Computed values

Within r²SCAN, Sc2O3 [R3m] (-1.2% uniaxial strain along [11-20]) (remark: doubtful) is found to have an effective mass of electrons of 0.85 m₀.
α-quartz SiO2 (under biaxial strain of +0.5% in the (0001) plane) was studied in r²SCAN, where its total energy per atom referenced to zero strain equals -0.008 meV per atom and its average in-plane stress (σxx + σyy)/2 (tensile > 0) equals 0.500 GPa.
WCrO6 [P4/mmm] (under an applied pressure of 3 GPa) was studied in GGA-PBEsol (remark: doubtful), where its volume per atom equals 12.5 Å^3/atom.
Within PBEsol0, Ti2N2ClBr [Pmm2] is found to have a calculated smallest direct gap of 2.273 eV.
Within GGA-PBEsol, AlAg [C2/m] (under biaxial strain of -1% in the (100) plane) is found to have a D(E) averaged from about 0.2 eV below to about 0.2 eV above EF of 0.359 states/eV per atom and a mean Fermi speed of 9.373 10⁵ m/s.
Within PET-OMat-S (machine-learned potential), CuBiTe2 [R3m] is found to have a lowest zone-center optical phonon frequency (negative if imaginary) of 20.39 cm^-1.
Within SevenNet-l3i5 (machine-learned potential), Sr2NiReO6 [Fm-3m] is found to have a volume per atom of 12.6 Å^3/atom. In experiments on Sr2NiReO6 (I4/m), the volume is 12.17 Å³/atom (diffraction).
TaN [P-62m] was studied in GGA-PBEsol, where its volume per atom equals 11.2 Å^3/atom. When it is measured, the volume is 11.34 Å³/atom (diffraction).
Within GGA-PBE, a sheet of NiBr2 (remark: without LO-TO splitting) is found to have a highest Γ-point phonon frequency of 206 cm^-1.
Within r²SCAN+rVV10, ScPb2TaO6 [Amm2] (-1% uniaxial strain parallel to [001]) is found to have a calculated smallest direct gap of 3.186 eV.
CdInAlO4 [R3m] (+1% uniaxial strain parallel to [0001]) was studied in GGA-PBE, where its volume per atom equals 12.7 Å^3/atom.
AlBSb2 [R3m] was studied in r²SCAN, where its D(E) averaged from about 0.2 eV below to about 0.2 eV above EF equals 0.019 states/eV per atom.